DFT results

We ran r2SCAN on As1 In6 N1 P4 (R3, #146) and found that its unit-cell edge length a is 7.066 angstrom, its unit-cell parameter c is 20.05 angstrom, its ρ_calc is 5.183 g/cc, its mean nearest-neighbor separation is 2.402 angstrom and its ⟨dNN⟩ for In is 2.322 angstrom. When Cu1 Ga1 Hg2 S1 Te3 (Cm, #8) is calculated with r2SCAN, the unit-cell edge length a is 8.568 angstrom, the length of lattice vector b is 8.638 angstrom, the unit-cell parameter c is 7.518 angstrom, the ρ_calc is 6.859 g/cc, the mean nearest-neighbor separation is 2.502 angstrom and the cell angle beta (conventional cell) is 124.3 °. When Se4 Si3 (Pbam, #55) (uniaxial strain ∥ [010]: -1.6%) is calculated with r2SCAN, the unit-cell edge length a is 7.997 angstrom, the length of lattice vector b is 10.50 angstrom, the unit-cell parameter c is 3.618 angstrom, the ρ_calc is 4.373 g/cc, the mean nearest-neighbor separation is 2.469 angstrom and the min. Si–1NN distance is 2.454 angstrom. When Bi1 Cl6 K2 Li1 (R3, #146) is calculated with PBEsol, the unit-cell edge length a is 7.298 angstrom, the unit-cell parameter c is 17.71 angstrom, the ρ_calc is 3.091 g/cc and the mean nearest-neighbor separation is 2.690 angstrom. When MgGeP2 (sphalerite, F-43m) is measured, the density is 2.92 g/cm³ (298 K, X-ray). We ran r2SCAN on chalcopyrite MgGeP₂ and found that its unit-cell edge length a is 5.757 angstrom, its unit-cell parameter c is 10.62 angstrom, its ρ_calc is 2.999 g/cc and its mean nearest-neighbor separation is 2.383 angstrom. In the lab, unstrained Ga2Se2Te (I41md) shows a = 7.261, c = 10.72 Å (diffraction). When Ga2Se2Te (I41md) (-0.5% uniaxial strain along [001]) is calculated with r2SCAN, the unit-cell edge length a is 7.348 angstrom, the unit-cell parameter c is 10.77 angstrom, the ρ_calc is 4.854 g/cc, the mean nearest-neighbor separation is 2.451 angstrom, the min. Se–1NN distance is 2.422 angstrom and the longest Se bond length in the first coordination shell is 2.474 angstrom. We ran HSE06 on Al3BN2P2 (P-4m2) (+2.4% biaxial strain in the (001) plane) and found that its unit-cell edge length a is 3.397 angstrom, its unit-cell parameter c is 9.071 angstrom, its ρ_calc is 2.882 g/cc, its mean nearest-neighbor separation is 1.972 angstrom, its min. Al–1NN distance is 1.937 angstrom and its longest Al bond length in the first coordination shell is 1.959 angstrom. We ran r2SCAN on MgHg3SeTe3 (R3m) and found that its unit-cell edge length a is 4.572 angstrom, its unit-cell parameter c is 44.49 angstrom, its ρ_calc is 6.729 g/cc, its mean nearest-neighbor separation is 2.765 angstrom, its min. Hg–1NN distance is 2.675 angstrom and its longest Hg bond length in the first coordination shell is 2.853 angstrom. Experiment gives Cd1 Se1 (P63mc) a density of 5.74 g/cm³ (300 K). When Cd1 Se1 (P4₂/mnm, #136) is calculated with HSE06, the unit-cell edge length a is 7.476 angstrom, the unit-cell parameter c is 4.366 angstrom, the ρ_calc is 5.210 g/cc, the mean nearest-neighbor separation is 2.635 angstrom and the mean Cd–neighbor distance (4 nearest neighbors) is 2.665 angstrom. When B2 Pd1 Pt1 (I-4m2, #119) (at 4.5 GPa) is calculated with r2SCAN, the unit-cell edge length a is 3.798 angstrom, the unit-cell parameter c is 7.319 angstrom, the ρ_calc is 10.16 g/cc, the mean nearest-neighbor separation is 1.909 angstrom and the mean bond length between the Pd site and its 4 nearest neighbours is 2.143 angstrom. As measured, BaO (Fm-3m) has a density of 5.992 g/cm³. We ran r2SCAN on NiAs-type BaO and found that its unit-cell edge length a is 3.785 angstrom, its unit-cell parameter c is 6.615 angstrom, its ρ_calc is 6.203 g/cc, its mean nearest-neighbor separation is 2.741 angstrom, its min. O–1NN distance is 2.741 angstrom and its longest O bond length in the first coordination shell is 2.741 angstrom. When Au1 Ge1 Sc1 (F-43m, #216) (uniaxial strain ∥ [111]: -0.8%) is calculated with r2SCAN, the unit-cell edge length a is 6.231 angstrom, the ρ_calc is 8.638 g/cc, the mean nearest-neighbor separation is 2.686 angstrom, the min. Sc–1NN distance is 2.693 angstrom, the longest Sc bond length in the first coordination shell is 2.700 angstrom and the mean strain normal to the load axis is 0.211 %. As measured, unstrained S2 Zr1 (P-3m1) has a density of 3.82 g/cm³ (pycnometry). When S2 Zr1 (R-3m, #166) ((0001)-plane biaxial strain: +1%) is calculated with r2SCAN+D3(BJ), the unit-cell edge length a is 3.710 angstrom, the unit-cell parameter c is 35.20 angstrom, the ρ_calc is 3.690 g/cc, the mean nearest-neighbor separation is 2.571 angstrom, the min. Zr–1NN distance is 2.570 angstrom and the longest Zr bond length in the first coordination shell is 2.571 angstrom. When Ga3 Os1 (P4₂/mnm, #136) is calculated with r2SCAN, the unit-cell edge length a is 6.483 angstrom, the unit-cell parameter c is 6.787 angstrom, the ρ_calc is 9.298 g/cc, the mean nearest-neighbor separation is 2.454 angstrom, the min. Os–1NN distance is 2.433 angstrom and the longest Os bond length in the first coordination shell is 2.954 angstrom. We ran r2SCAN on Al2 B2 Ca1 O7 (R32, #155) and found that its unit-cell edge length a is 4.802 angstrom, its unit-cell parameter c is 23.60 angstrom, its ρ_calc is 2.407 g/cc, its mean nearest-neighbor separation is 1.533 angstrom, its min. Ca–1NN distance is 2.390 angstrom and its longest Ca bond length in the first coordination shell is 2.390 angstrom. When Ge7 Si9 (P3m1, #156) is calculated with r2SCAN, the unit-cell edge length a is 3.897 angstrom, the unit-cell parameter c is 25.75 angstrom, the ρ_calc is 3.732 g/cc and the mean nearest-neighbor separation is 2.380 angstrom.